Simulation summary

crystal; space group; system; method; result; measured
F4 Fe1 Tl1; P4/mmm; -; r2SCAN+U; "site magnetic moment (max.) 4.04 μB; magnetization 0.00 T; energy by which FM order is favored over the best competing order -118 meV per magnetic atom"; -
Au1 In1 Ti1; P6_3/mmc; -; r2SCAN; cell volume per atom 18.8 Å3/atom; -
Cu1 I2 O2 Tl4; Ibam; -; r2SCAN+rVV10; magnetic moment 0.00 μB per atom; -
Ge1 Li2 O4 Pd1; P4/nmm; spin-restricted; r2SCAN; cell volume per atom 12.3 Å3/atom; -
As1 Ca1 Li1; P6_3/mmc; -; PBE; cell volume per atom 20.9 Å3/atom; -
YCoNi2; R-3m; -; PBEsol; "site magnetic moment (max.) 1.35 μB; magnetization 0.30 T; absolute value of the spin polarization at EF 45 %; energy by which FM order is favored over the best competing order 41 meV per magnetic atom"; -
orthorhombic Sb2O3; Pccn; -; HSE06; calculated Eg 2.91 eV; band gap 3.32 eV (powder, UV-Vis diffuse reflectance)
Al1 Re2 V1; Fm-3m; -; r2SCAN; cell volume per atom 13.9 Å3/atom; -
Ge1 Mg3 Se4; I4/mmm; -; a fit to the RPA's screening (on r2SCAN's bands); inverse range of the dielectric screening 1.19 Å⁻¹; -
F2 La2 Ni1 O3; Cccm; -; r2SCAN; E_form -3.30 eV atom⁻¹; -
In2 K1 Na1 Te4; I422; -; r2SCAN; calculated direct band gap 1.37 eV; -
TiMoB2; Pmc21; -; r2SCAN; cell volume per atom 10.3 Å3/atom; -
CaO·H2O; Pmmn; -; PBE; E_form -1.76 eV atom⁻¹; Ca(OH)2 (P-3m1): formation enthalpy -987 kJ/mol, or -2.05 eV/atom (298 K)
Ag1 As2 Ba1 Mn1; I-4m2; -; r2SCAN; "site magnetic moment (max.) 4.04 μB; magnetization 0.39 T; absolute value of the spin polarization at EF 99 %; energy by which FM order is favored over the best competing order 74.7 meV per magnetic atom"; -
Cd2 O4 Pb1; Pbam; -; r2SCAN; magnetic moment 0.00 μB per atom; -
Al2 Be10 C5 N2; P-3m1; -; r2SCAN; E_form -0.50 eV atom⁻¹; -